Task: estimate the HSE12s result for orthorhombic ZnAs (uniaxial strain ε = -0.8% along [010]).
Answer: calculated bandgap 0.95 eV
Experiment gives unstrained ZnAs (Pbca) a band gap of 0.9 eV (diffuse reflectance).

Q: What does PBEsol give for tetragonal LaRu$_2$Al$_2$B (space group P4/mmm, tetragonal)?
A: The calculated bandgap is 0.00 eV.

Task: estimate the r2SCAN result for monoclinic ordered Sn$_{0.5}$Ge$_{0.25}$Si$_{0.25}$ (space group C2, monoclinic) (uniaxial strain ε = +2.4% along [100]).
Answer: calculated bandgap 0.00 eV

Q: What does LDA give for rhombohedral Cu$_2$SnBr$_6$ (space group R-3, rhombohedral) (P = 2 GPa)?
A: The calculated bandgap is 0.34 eV.

Q: What does WC give for cubic Sc$_6$TaVO$_2$ (space group Fm-3m, cubic)?
A: The calculated bandgap is 0.00 eV.

Q: What does B3PW91 give for monoclinic Li$_2$YBiTe$_4$ (space group P2/m, monoclinic)?
A: The calculated bandgap is 2.20 eV.

Q: What does optPBE-vdW give for tetragonal Mn$_2$GaSi (space group P4/mmm, tetragonal)?
A: The calculated bandgap is 0.00 eV.

Q: What does vdW-DF2 give for trigonal Rh$_3$PdGa$_2$ (space group P-3m1, trigonal)?
A: The calculated bandgap is 0.00 eV.

Q: What does HSE06 give for rhombohedral KMg$_4$Bi$_3$ (space group R-3m, rhombohedral)?
A: The calculated bandgap is 0.46 eV.

Q: What does HSE06 give for rhombohedral V$_3$Mo$_2$ (space group R-3m, rhombohedral)?
A: The calculated bandgap is 0.00 eV.

Task: estimate the GW (G0W0 from PBE) result for rhombohedral NaNCO (space group R3m, rhombohedral) (P = 10 GPa).
Answer: calculated bandgap 7.88 eV

Task: estimate the TASK result for rhombohedral ordered AlP$_{0.8}$As$_{0.2}$ (space group R3m, rhombohedral).
Answer: calculated bandgap 2.20 eV

Task: estimate the r2SCAN result for tetragonal Na$_2$InGaSe$_4$ (space group I-4, tetragonal).
Answer: calculated bandgap 2.15 eV

Task: estimate the HSE06+D3(BJ) result for monoclinic Zr$_2$SSe$_2$Te (space group Cm, monoclinic) (uniaxial strain ε = -1.5% along [010]).
Answer: calculated bandgap 0.00 eV

Q: What does r²SCAN+rVV10 give for orthorhombic Zn$_2$In (space group Pmmn, orthorhombic)?
A: The calculated bandgap is 0.00 eV.

Q: What does r²SCAN+D3(BJ)-ATM+SOC give for RbCdCl3 (space group P63/mmc) (+1.5% biaxial strain in the (10-10) plane)?
A: The calculated bandgap is 4.17 eV.